Calculated properties

CrSiTe3 (R-3) (+0.8% uniaxial strain along [1-100]) was studied in LDA, where its net magnetic moment equals 0.60 μB per atom. Measurements on unstrained CrSiTe3 (R-3) find a saturation moment per atom of 0.56 μB (single crystal, 2 K, vibrating sample magnetometry).
Within LDA, Cs4Na2PAs (P-6m2) is found to have a volume of 35.3 Å³ per atom.
Within PBEsol, LiRuAs (P-62m) is found to have a volume of 13.9 Å³ per atom.
As<sub>2</sub>BaCaSr (Cmc2<sub>1</sub>, #36) was studied in TASK, where its mean electron effective mass equals 0.46 electron masses.
Within r2SCAN+rVV10, AlIn<sub>3</sub>Sb<sub>4</sub> (R3m, #160) (remark: doubtful: it includes the strain energy of another functional's geometry) is found to have a formation energy of -0.20 eV per atom.
Within r²SCAN, GeSi<sub>7</sub>Ta<sub>4</sub> (P4mm, #99) is found to have a resistivity at 300 K of 10.4 μΩ cm.
S<sub>2</sub>Se<sub>4</sub>SiSn<sub>2</sub> (P3m1, #156) (1 GPa) was studied in HSE06+D3, where its calculated smallest direct gap equals 1.429 eV.
Within optB86b-vdW, InGa2 (I4/mmm) is found to have a density of states within about 0.2 eV of the Fermi level of 0.377 states/eV per atom and a mean Fermi velocity of 11.44 10⁵ m/s.
RbAs (Cmcm) (on the lattice of CsAs) was studied in HSE06 (remark: doubtful), where its mean Fermi velocity equals 4.947 10⁵ m/s.
PdNi2Zn (P4/mmm) was studied in BLYP, where its volume equals 13.5 Å³ per atom.
Al<sub>2</sub>GaInN<sub>4</sub> (R3m, #160) ((0001) biaxial strain, ε = -1.2%) was studied in PET-OMAD-S (machine-learned potential), where its energy relative to the unstrained cell equals 4.073 meV/atom and its mean in-plane stress, positive in tension equals -4.651 GPa.
AsAuCs<sub>2</sub> (Cmcm, #63) ((001) biaxial strain, ε = +1.5%) was studied in PBEsol, where its calculated smallest direct gap equals 0.877 eV.
Within HISS, Pt<sub>2</sub>ScZn<sub>3</sub> (P6/mmm, #191) ((0001) biaxial strain, ε = +1%) is found to have a calculated band gap of 0.00 eV.
Within LDA, CdHgTe<sub>6</sub>Zn<sub>4</sub> (P3m1, #156) (remark: doubtful: it includes the strain energy of another functional's geometry) is found to have a formation energy of -0.30 eV per atom.
Within PBEsol, Hg3SeTe2 (I-4m2) (-0.75% uniaxial strain along [100]) is found to have a lowest optical phonon at the zone centre (negative if imaginary) of 17.87 cm⁻¹.
Within HSE06, BaScHg2Al2 (P-3m1) is found to have a bulk modulus of 55 GPa.
Within PET-OMAD-S (machine-learned potential), In2Ga2AlSb5 (I-4m2) is found to have a bulk modulus of 44 GPa.
Within PET-OMAD-S (machine-learned potential), BeCaHSb (P3m1, #156) is found to have a lowest optical phonon at the zone centre (negative if imaginary) of 154.7 cm⁻¹.
Within PBEsol, AgCa<sub>2</sub>P<sub>2</sub>Pd (P-6m2, #187) is found to have a resistivity at 300 K of 17.1 μΩ cm.
Li2LaInO4 (I-42m) was studied in HSE06 (remark: without LO-TO splitting), where its highest zone-center phonon frequency equals 556 cm⁻¹.
Within r2SCAN+rVV10, InNaSe<sub>2</sub> (P-3m1, #164) ((0001) biaxial strain, ε = -1%) is found to have a volume of 23.4 Å³ per atom. Experimentally, unstrained InNaSe2 (R-3m) has a volume of 23.79 Å³/atom (diffraction).
Sr2AsBr (R-3m) was studied in PBEsol, where its calculated smallest direct gap equals 1.327 eV.
Within PBEsol, Cd<sub>7</sub>Se<sub>6</sub>Te (R3m, #160) is found to have a lowest optical phonon at the zone centre (negative if imaginary) of 17.61 cm⁻¹.
Ag<sub>2</sub>GeSSe<sub>2</sub> (Imm2, #44) was studied in r²SCAN (remark: without LO-TO splitting), where its highest zone-center phonon frequency equals 295 cm⁻¹.